Within r2SCAN+rVV10, Ra2AuAs (Fm-3m) is found to have a V/N of 33 Å3/atom. The (10$\bar{1}$4) surface of CaTiO$_{3}$ (R$\bar{3}$c) was studied in r2SCAN, where its IP equals 6.7 eV. The (11$\bar{2}$0) surface of rhombohedral BiFeO$_{3}$ was studied in r2SCAN+U, where its specific surface energy equals 1.1 J m-2. Within HSE06, KAl$_{3}$SnP$_{4}$ (P3m1) is found to have a calculated minimum direct energy gap of 1.07 eV. Mn$_{2}$SnS$_{4}$ (Cmmm) was studied in r2SCAN, where its volumetric mass density equals 4.21 g cm⁻³, its E$_{compound}$ − E$_{competing}$ phases equals 19 meV/atom and its crystal binding energy relative to isolated atoms equals 3.91 eV atom⁻¹. Measurements on Mn2SnS4 (tetragonal) find a density of 4.15 g/cm³ (calculated from X-ray cell). DyYNi$_{3}$P$_{3}$O (P4/nmm) was studied in r2SCAN, where its formation energy from the elements equals -1.6 eV atom⁻¹. Within r2SCAN+D4, the (11$\bar{2}$2) surface of α-Zr is found to have a specific surface energy of 1.9 J m-2. In experiments on Zr (α (hcp), P63/mmc), the mean surface energy is 1.9 J/m². CsInBiSb$_{3}$ (Pnma) was studied in HSE06, where its calculated minimum direct energy gap equals 0.65 eV. Within HSE06, BN (F-43m) (temperature: 300, grain: 20) is found to have a κ$_{L}$ along the highest-κ$_{L}$ direction (BTE, HSE06, 300 K) of 971.21 W/m-K, a mean lattice contribution to the thermal conductivity at 300 K with all elements monoisotopic (Boltzmann equation, HSE06) of 2141.61 W/m-K, a 4ph share of the total scattering rate of heat-carrying phonons at 300 K (HSE06 phonon BTE) of 0.5 %, a thermal-conductivity-weighted median phonon mean free path at 300 K from HSE06 BTE calculations of 383.3 nm, a lattice thermal conductivity κ$_{a}$ at 300 K (Boltzmann transport, HSE06 hybrid functional) of 971.21 W/m-K and a κ$_{ph}$,b (300 K, HSE06 BTE) of 971.21 W/m-K. In the lab, BN (F-43m) shows a thermal conductivity of 7.4 W/(cm K) (zincblende). Within r2SCAN, the (10$\bar{1}$2) surface of Ti$_{4}$GeB$_{4}$N (P6$_{3}$/mmc) is found to have a vacuum work function of 4.0 eV. Within r2SCAN, the (102) surface of SrZnBiH (P4/nmm) is found to have a specific surface energy of 0.4 J m-2. Within r2SCAN, Sc4SbS2 (Cmcm) is found to have a volumetric mass density of 4.25 g cm⁻³, an E$_{compound}$ − E$_{competing}$ phases of 16 meV/atom, a crystal binding energy relative to isolated atoms of 5.09 eV atom⁻¹ and a DOS(E$_{F}$) of 0.37 per eV per atom. C$_{10}$H$_{17}$ (P$\bar{1}$) (scheme: MBD, parts: chains) was studied in HSE06+TS (on r2SCAN+D3's structures), where its TS-corrected HSE06 chain–chain binding energy E$_{bind}$ equals 85 meV/Å. Within r2SCAN with the coupling to phonons, Li$_{2}$MgB$_{4}$ (R$\bar{3}$m) (spin-orbit: if heavy) is found to have a linear specific heat coefficient γ$_{el}$ (r2SCAN, incl. any SOC correction) of 5.34 mJ/(mol K²). Within r2SCAN, the (111) surface of Rb4Hf4Ge3O16 (P-4) (remark: may be polar) is found to have a specific surface energy of 0.8 J m-2. Within r2SCAN, In$_{6}$S$_{7}$ (P2$_{1}$/m) is found to have an incompressibility of 44 GPa. Be4B (I4/m) was studied in r2SCAN, where its V/N equals 7 Å3/atom. As measured, Be4B (P4/nmm) has a volume of 8.00 Å³/atom (diffraction). Within r2SCAN+U, Lu$_{3}$BiMo$_{2}$O$_{12}$ (P$\bar{1}$) is found to have an incompressibility of 111 GPa. Within r2SCAN+rVV10, Ga$_{2}$SnSe$_{3}$ (P3m1) is found to have a formation energy from the elements of -0.6 eV atom⁻¹. LiMgGa (P4/nmm) was studied in r2SCAN, where its intermediate-to-maximum principal plasma frequency ratio equals 1, its solar-weighted absorptance of a planar surface equals 28 %, its visible light transmission (VLT) at 10 nm film thickness equals 19 %, its −ε′/ε″ (300 nm) equals 1.38, its reflectance R at λ = 300 nm equals 71 % and its polarization contrast in reflectance at 300 nm equals 19 points. MgZn$_{4}$InAlO$_{8}$ (P2$_{1}$/c) was studied in r2SCAN, without spin-orbit coupling, over all directions, where its electron band mass equals 0.32 mₑ. monoclinic TbNbO$_{4}$ was studied in HSE06 (remark: 4f levels left out), where its calculated bandgap energy equals 5.2 eV. Within r2SCAN+rVV10, with independent particles, Mn$_{4}$Al$_{5}$Si$_{3}$ (P4mm) is found to have a film k at 365 nm of 2.64 and an optical constant n of the film at a wavelength of 365 nm of 4.08. InGaO$_{2}$ (I4/mcm) was studied in r2SCAN with independent particles and HSE06's gap, where its polarization-dependent absorption edge shift equals 1.21 eV, its high-frequency dielectric constant ε$_{∞}$ in the independent-particle approximation equals 6.53, its theoretical maximum solar cell efficiency for a film 500 nm thick equals 23.8 % and its absorption coefficient at 589 nm equals 16.07 per μm. Within r2SCAN+U, Mn$_{2}$TiO$_{6}$ (P$\bar{3}$1m) is found to have an average linear thermal expansion coefficient at 300 K from r2SCAN+U in the full quasi-harmonic approximation of 6.3 ppm/K, a fraction of the positive contribution to thermal expansion canceled by modes with negative Grüneisen parameters at 300 K (r2SCAN+U) of 0.00 % and a r2SCAN+U lattice thermal conductivity divided by linear CTE at 300 K of 2.62 MW/m. Ag$_{2}$MgGeTe$_{4}$ (I$\bar{4}$2m) (temperature: 600, bands: hse06, carriers: electrons, doping: 19) was studied in r2SCAN's bands fitted to HSE06's (with spin-orbit coupling), where its input bandgap (HSE06+SOC) equals 0.57 eV. Within HSE06, Zn2GeP2Te (I-4m2) is found to have a calculated minimum direct energy gap of 0.73 eV. SrCeCu$_{2}$O$_{4}$ (C2/m) was studied in r2SCAN+U, where its calculated bandgap energy equals 1.7 eV. FeNi2Zn (P4/mmm) was studied in r2SCAN (remark: the magnetic order is undecided), where its max. atomic moment equals 3.05 μ_B, its magnetization equals 0.99 T, its magnitude of the spin polarisation of the Fermi-level density of states equals 43 % and its energy advantage of parallel spin alignment over the best alternative arrangement equals 2 meV per magnetic atom. Lu$_{2}$ZnS$_{4}$ (P3m1) (gap: HSE06, wavelength: 589, thickness: 500) was studied in r2SCAN+rVV10 with independent particles and HSE06's gap, where absorption reaches 1 per μm (remark: 1.30 eV above the gap), where its optical absorption edge taken at α = 1 μm⁻¹ equals 3.26 eV. Mg$_{4}$RhPd$_{6}$As$_{6}$ (Im$\bar{3}$m) (spin-orbit: if heavy) was studied in isotropic Eliashberg theory in r2SCAN, where its isotropic Eliashberg T$_{c}$ equals 0.9 K. MnCo2 (P-3m1) was studied in r2SCAN, where its formation energy from the elements equals 0.0 eV atom⁻¹.